Calculated properties

formula  space group  system  expt.  theory  remark  result
NbSe₄Te₂V₂  P-6m2  -  -  PBEsol+DMFT  -  largest lasting moment of a d shell in the paramagnet 0.669 μB; largest instantaneous moment of a d shell 1.917 μB; mass enhancement of the quasiparticles 1.427
Bi₄SSc₅  I4/mmm  constrained to the Sc₅Sb₄S lattice  -  PET-OMat-S (machine-learned potential)  -  elastic constant C44 20.09 GPa; Poisson's ratio (Hill average) 0.311; longitudinal speed of sound in a polycrystal 4.019 km/s; transverse speed of sound in a polycrystal 2.105 km/s; elastic Debye temperature 242.7 K
1T-niobium disulphide  -  uniaxially strained by -1.2% along [1-100]  -  rev-vdW-DF2  -  density of states within about 0.2 eV of the Fermi level 0.549 states/eV per atom; mean Fermi velocity 4.761 10⁵ m/s; energy relative to the unstrained cell 1.358 meV/atom; uniaxial stress, positive in tension -1.906 GPa
Ag₆Si  P4/mmm  -  -  r2SCAN  -  computed band gap 0.00 eV
L12 Fe₃Ga  -  uniaxially strained by -1.5% along [111]  unstrained Fe3Ga (Pm-3m): volume 12.67 Å³/atom (diffraction)  r2SCAN+rVV10  -  volume 11.8 Å³ per atom
La₄SSe₂W  Fmmm  -  -  SevenNet-l3i5 (machine-learned potential)  without LO-TO splitting  top optical phonon 231 cm⁻¹
cobalt monoxide (CoO)  F-43m  parallel spins  CoO (NaCl type, Fm-3m): ordered moment 3.8 μB (for Co, extrapolated to 0 K)  r2SCAN  -  largest spin moment on one atom 2.445 μB
MgCdZn2O4  R3m  -  -  r2SCAN  -  energy of formation -1.81 eV per atom